DFT results

Q: What does PBEsol give for B2 CoAl (Pm-3m)?
A: The volume is 11.3 Å³/atom.

Q: What does r2SCAN give for ilmenite-type zinc metasilicate (R3̄, No. 148)?
A: The volume is 9.0 Å³/atom.
Measurements on ZnSiO3 (C2/c) find a volume of 11.05 Å³/atom (diffraction).

Q: What does r2SCAN give for cubic rhenium(VI) oxide (uniaxial strain ε = +2% along [001]) (remark: doubtful)?
A: The DOS within ~0.2 eV of EF is 0.223 states/eV per atom.

Q: What does LDA give for the manganese iron boride MnFe₃B₄ (Pm, No. 6) (under biaxial strain of +1% in the (001) plane)?
A: The net spin moment is 0.65 μB per atom.

Q: What does TASK give for the tin silicide SnSi₇ (R3, No. 146) (external pressure of 3 GPa) (remark: doubtful: so small a gap may close between the k-points)?
A: The calculated energy gap is 0.02 eV.

Q: What does PBE give for LaMnSi2 (Cmcm) (+1.2% biaxial strain in the (100) plane)?
A: The longest Mn bond length in the first coordination shell is 2.411 Å and the out-of-plane strain ε⊥ for the (100) orientation is -0.978 %.

Q: What does r2SCAN give for the barium calcium zirconium oxide BaCaZr₂O₆ (P4/mmm, No. 123) (in the unit cell of BaSrZr₂O₆) (remark: doubtful)?
A: The orientationally averaged effective hole mass (harmonic average) is 1.315 m₀.

Task: estimate the r2SCAN result for wurtzite boron monophosphide (external pressure of 5 GPa) (remark: without LO-TO splitting).
Answer: top zone-centre optical mode 838 cm-1
Measurements on BP (zinc blende, F-43m) at ambient pressure find a highest zone-centre phonon of 794 cm⁻¹ (300 K, Raman scattering).

Task: estimate the LDA result for SnSi₃Ge₄ (P4̄3m, No. 215).
Answer: lowest zone-center optical phonon frequency (negative if imaginary) 67.33 cm-1

Task: estimate the r2SCAN result for Ta₅SiC₆ (P31m, No. 157).
Answer: DOS within ~0.4 eV of EF 0.338 states/eV per atom

Q: What does PET-MAD-S 1.6 (machine-learned potential) give for SiGe (Pmma, No. 51)?
A: The lowest zone-center optical phonon frequency (negative if imaginary) is 111.0 cm-1.

Task: estimate the PBE result for Hf3TiN4 (P21/m).
Answer: calculated energy gap 0.00 eV

Q: What does LDA give for Sr2ScTaO6 (P4/mmm) (+5.4% shear strain between [110] and [001])?
A: The calculated energy gap is 1.20 eV.

Task: estimate the PET-MAD-S 1.6 (machine-learned potential) result for the magnesium zinc oxide MgZnO₂ (R3̄m, No. 166).
Answer: isotropic shear modulus μ (Hill approximation) 90.80 GPa, Hill-averaged Young's modulus 231.2 GPa and energy per atom referenced to the Pmm2 structure -24.67 meV atom⁻¹

Q: What does PBE+U give for the gadolinium platinum germanide GdPt₄Ge₁₂ (Im3̄, No. 204)?
A: The maximum local spin moment is 6.920 Bohr magnetons.

Task: estimate the rigid-ion Morse (force field) result for Sn₃Si₂GeO₁₂ (P2, No. 3).
Answer: lowest zone-center optical phonon frequency (negative if imaginary) 46.72 cm-1